{"compound": "BaSrNiWO6", "space_group": "F-43m", "system": "-0.8% uniaxial strain along [001]", "method": "DFT (PBEsol)", "maximum spin magnetic moment on a single atom [Bohr magnetons]": 1.577, "E_strain [meV per atom]": 0.531, "uniaxial stress (tension positive) [GPa]": -1.518}
{"compound": "Ti3CoAl2C", "space_group": "Fd-3m", "method": "DFT (PBE)", "maximum spin magnetic moment on a single atom [Bohr magnetons]": 0.000}
{"compound": "CrFeBr6", "system": "2D sheet, -1.6% biaxial strain in its plane", "method": "DFT (PBEsol)", "remark": "not the ground state", "maximum spin magnetic moment on a single atom [Bohr magnetons]": 3.750, "E_strain [meV per atom]": 2.588, "avg. in-plane σ2D (tension > 0) [N/m]": -0.597}
{"compound": "sarcopside-type Ni3P2O8", "space_group": "P2_1/c", "system": "at 9 GPa", "method": "DFT (r2SCAN)", "maximum spin magnetic moment on a single atom [Bohr magnetons]": 1.649}
{"compound": "BaSrNiO3", "space_group": "C2/c", "method": "DFT (r2SCAN)", "maximum spin magnetic moment on a single atom [Bohr magnetons]": 1.520}
{"compound": "Ti2NbVO8", "space_group": "Cmm2", "system": "+3.6% uniaxial strain along [010]", "method": "rev-vdW-DF2", "maximum spin magnetic moment on a single atom [Bohr magnetons]": 1.537}
{"compound": "Mn2SO4", "space_group": "P2/c", "system": "on the lattice of Zn2SO4", "method": "DFT (PBEsol)", "maximum spin magnetic moment on a single atom [Bohr magnetons]": 4.349}
{"compound": "MnTiCl6", "system": "2D sheet, +2.4% biaxial strain in its plane", "method": "PBE+D2", "maximum spin magnetic moment on a single atom [Bohr magnetons]": 4.241}
{"compound": "BaCuCoF7", "space_group": "C2", "method": "PBE+U", "maximum spin magnetic moment on a single atom [Bohr magnetons]": 3.230}
{"compound": "LaCr9Ge4", "space_group": "I4/mcm", "method": "DFT (PBE)", "maximum spin magnetic moment on a single atom [Bohr magnetons]": 0.000}
{"compound": "YMnO3", "space_group": "R3", "method": "DFT (PBE)", "remark": "not the ground state", "maximum spin magnetic moment on a single atom [Bohr magnetons]": 4.106, "lab value": "YMnO3 (P63cm): ordered moment = 3.3 μB (for Mn, 10 K, neutron powder diffraction)"}
{"compound": "ScFeO3", "space_group": "R-3", "system": "on the lattice of GaFeO3", "method": "WC", "maximum spin magnetic moment on a single atom [Bohr magnetons]": 3.809, "lab value": "unstrained ScFeO3 (R3c): ordered moment = 3.71 μB (for Fe, 5 K, neutron powder diffraction)"}
{"compound": "FeBiSb", "space_group": "P21/c", "method": "DFT (PBE)", "maximum spin magnetic moment on a single atom [Bohr magnetons]": 1.310}
{"compound": "TlCoZrF7", "space_group": "Cmcm", "method": "PBE+U", "maximum spin magnetic moment on a single atom [Bohr magnetons]": 2.800}
{"compound": "copper chromium disulfide", "space_group": "R3m", "system": "+2% biaxial strain in the (0001) plane, other dimensions held", "method": "DFT (PBEsol)", "maximum spin magnetic moment on a single atom [Bohr magnetons]": 2.858, "E_strain [meV per atom]": 7.752, "average in-plane stress (tensile positive) [GPa]": 4.034, "lab value": "unstrained CuCrS2 (R3m): ordered moment = 2.37 μB (for Cr, by neutron diffraction)"}
{"compound": "Cs2MnS2", "space_group": "Ibam", "system": "+2% uniaxial strain along [001]", "method": "DFT (PBEsol)", "maximum spin magnetic moment on a single atom [Bohr magnetons]": 4.340}